{"formula": "Ag2ScCrO4", "sg": "#166", "xc": "r2SCAN+U", "formation energy [eV/atom]": -2.09}
{"formula": "Li3AlP2", "sg": "#122", "xc": "r²SCAN", "volume [Å³/atom]": 16.1}
{"formula": "Ba2Sb", "sg": "P4/nmm", "xc": "r²SCAN", "net magnetic moment [μB/atom]": 0.00}
{"formula": "Pb2InBr5", "sg": "#140", "xc": "GGA-PBE", "formation energy [eV/atom]": -0.85}
{"formula": "La2O2(CO3)", "sg": "#40", "xc": "GGA-PBE", "calculated band gap [eV]": 3.96}
{"formula": "Ba2Fe5O8(BO3)", "sg": "#143", "xc": "HSE", "net magnetic moment [μB/atom]": 0.26}
{"formula": "Ba3Fe2O7", "sg": "Cmcm", "xc": "r2SCAN+U", "density [g/cm³]": 6.31, "energy above competing phases [meV/atom]": 24, "states at Fermi level [per eV per atom]": 0.11}
{"formula": "Cs2AgBSe4", "sg": "#2", "xc": "r2SCAN+rVV10", "density [g/cm³]": 4.07, "energy above competing phases [meV/atom]": 65, "cohesive energy [eV/atom]": 3.43}
{"formula": "MnWCl5", "sg": "P-6", "xc": "r2SCAN+U", "volume [Å³/atom]": 30.3}
{"formula": "NdSn4Sb4", "sg": "#166", "xc": "GGA-PBEsol", "remark": "4f moments left out", "net magnetic moment [μB/atom]": 0.00}
{"formula": "Tl2MoO4", "sg": "#146", "xc": "r2SCANh", "volume [Å³/atom]": 25.6, "observed": "Tl2MoO4 (P-3m1): volume 19.68 Å³/atom (350 K, diffraction)"}
{"formula": "defect chalcopyrite HgIn2Te4", "sg": "I-4", "xc": "GGA-PBE", "density [g/cm³]": 5.99, "energy above competing phases [meV/atom]": -22, "cohesive energy [eV/atom]": 2.37, "observed": "density 6.3 g/cm³ (defect chalcopyrite (uncertain))"}